With r2SCAN+rVV10, we obtain for AuK3 (space group Cmce) a formation energy of -0.1 eV/atom. With DFT (r2SCAN), we obtain for HfPt5Si (space group P4/mmm) a density of 17.60 g/cm³, an energy above competing phases of 183 meV/atom, a cohesive energy of 6.49 eV/atom and a states at Fermi level of 0.17 per eV per atom. With r2SCAN+rVV10, we obtain for the (001) surface of Ag12Cu10I32Li12Te3 (space group P2) a surface energy of 0.1 J/m2. Calculations on SeTeTh2 (space group R-3m) with r2SCAN+rVV10 yield a shear modulus of 27 GPa and a Young's modulus of 73 GPa. With DFT (r2SCAN), we obtain for CrCsMnN4Sr (space group P21) a largest atomic moment of 2.38 μB, a magnetisation of 0.00 T and a size of the spin polarisation at Fermi level of 0.00 %. Calculations on Cu2O5Y2 (space group Pm) with r2SCAN+U yield a volume of 14 Å³/atom. Measurements on Cu2O5Y2 (Pna21) find a volume of 13.07 Å³/atom (diffraction). Calculations on CCr2Ge (space group Pmmn) with DFT (r2SCAN) yield a magnetic moment of 0.0 μB/atom. Calculations on Al3Li (space group P63/mmc) with DFT (PBEsol) yield a shear modulus of 34 GPa and a Young's modulus of 87 GPa. With r2SCAN+U, we obtain for CrMo2NbO10 (space group Pmn21) a volume of 17 Å³/atom. Calculations on the (111) surface of AsBiCaO6Zn (space group Pnma) with DFT (r2SCAN) yield a surface energy of 0.8 J/m2. Calculations on PbLa2S4 (space group I-42d) with hybrid DFT (HSE06) yield a calculated least direct gap of 3.07 eV and a calculated band gap with spin-orbit coupling of 2.54 eV. With DFT (r2SCAN), we obtain for Cu2IBr3 (space group Imm2) a calculated band gap of 0.0 eV. Calculations on InO5SrV (space group C2/c) with DFT (r2SCAN) yield a density of 4.85 g/cm³, an energy above competing phases of 35 meV/atom and a cohesive energy of 5.51 eV/atom. With DFT (r2SCAN), we obtain for the (0001) surface of ZnGa3Ge2As3Te (space group P-3m1) a work function of 6.0 eV. With r2SCAN+rVV10, we obtain for LuAl3Te6 (space group P-31c) a formation energy of -0.8 eV/atom. With DFT (r2SCAN), we obtain for the (100) surface of AlCaCu4 (space group Cmmm) a surface energy of 1.3 J/m2.